Compound	Symmetry	System	Functional	Remark	Result	experiment
Ge1 Hf6	I4/mmm	-	r2SCAN	-	volume 22.3 Å³/atom	-
Bi2SnS5	C2/m	-	r2SCAN	-	net moment 0.00 μB/atom	-
Co5 Fe1 Ga6	Immm	(110) slab	r2SCAN	-	surface energy 1.66 J/m2	-
Mg19C3N7S2I	P63/mmc	-	r2SCAN	-	energy of formation -0.70 eV/atom	-
O5 Pd2 Si1 Zn1	P222_1	-	r2SCAN	-	volume 12.4 Å³/atom	-
GaHf3N5	P21/m	-	r2SCAN	-	energy of formation -1.57 eV/atom	-
Cu5 S4 Y1	P2/m	-	r2SCAN+rVV10	-	energy of formation -0.75 eV/atom	-
manganese orthogermanate (Mn2GeO4)	Pnma	-	r2SCAN	-	bulk modulus 122 GPa	bulk modulus 123 GPa (olivine, powder, 300 K, high-pressure synchrotron x-ray diffraction)
nitrogen dioxide (NO2)	R-3	(2-1-13) slab	r2SCAN+rVV10	perhaps lowered by a distortion	surface energy 0.22 J/m2	-
V3Tc3MnRu	R3m	(11-26) surface	r2SCAN+rVV10	-	surface energy 3.49 J/m2	-
RbAgFeF6	Imma	-	r2SCAN+U	-	calculated least direct gap 0.88 eV	-
B1 Bi1 Cr1 P1 Te6	R3	-	r2SCAN+rVV10	-	volume 29.1 Å³/atom	-
LiO3	Imm2	-	r2SCAN+rVV10	-	volume 9.5 Å³/atom	volume 9.78 Å³/atom (diffraction)
Cu1 Li1 O2 Sr1	C2/c	-	r2SCAN	-	volume 13.5 Å³/atom	-
BaMnCuAsTe	P4/nmm	-	r2SCAN	-	density 6.18 g/cm³; energy above competing phases 127 meV/atom; cohesive energy 3.76 eV/atom	-
Mo3 N4	Pbcm	-	r2SCAN	-	calculated band gap 0.00 eV	-
Cu1 F7 O1 Sn1	Pc	-	r2SCAN+rVV10	-	energy of formation -2.00 eV/atom	-
Cu1 Mo1 Si2	C2/m	-	r2SCAN	-	net moment 0.00 μB/atom	-
Be2AlO2N	P-3m1	O on N's site	the study of a defect (r2SCAN, against HSE06's band edges)	-	defect's formation energy in mid-gap, under the growth that favours it 0.85 eV	-
Ga2 Ge1 O5	P-1	-	r2SCAN+U	-	calculated least direct gap 3.53 eV	-
Fe3 Mn1 O10 P2	P2_1/c	-	HSE06	-	mean altermagnetic splitting in HSE06 0.009 eV	-
VSi2B2O8	P-3	double counting: following, bands: r2scan, kelvin: 600	r2SCAN+DMFT at 600 K, paramagnetic	-	paramagnet's largest lasting local moment along one axis by DMFT 3.00 μB; largest instantaneous local moment along one axis by DMFT 3.03 μB	-
Cu2 Ge1 O5	Pnma	-	r2SCAN	-	net moment 0.00 μB/atom	-
Mn1 Ni8 V3	Fmmm	-	r2SCAN	-	energy of formation -0.19 eV/atom	-
Mg4TaN4	R-3m	-	r2SCAN	-	volume 13.2 Å³/atom	-
As4 Ba3 Mo2	P-1	-	r2SCAN	the magnetic order is undecided	net moment 0.04 μB/atom	-
NaLi3Bi2	P-3m1	-	HSE06 with spin-orbit coupling	-	narrowing of HSE06's band gap by spin-orbit coupling 0.00 eV; band gap by HSE06 without spin-orbit coupling 0.00 eV	-
Al1 Ge1 Mg1 N3	Pna2_1	-	r2SCAN	-	energy of formation -1.03 eV/atom	-
O8 Ti3 Zn2	P2_1	-	r2SCAN	-	net moment 0.00 μB/atom	-
Cd5 Se1 Te4	P3m1	-	r2SCAN+rVV10	-	energy of formation -0.55 eV/atom	-
Te5 V1 Y2	C2/m	-	r2SCAN+rVV10	-	volume 32.5 Å³/atom	-
Al5 Mn2	P6_3/mmc	-	r2SCAN	-	volume 14.6 Å³/atom	-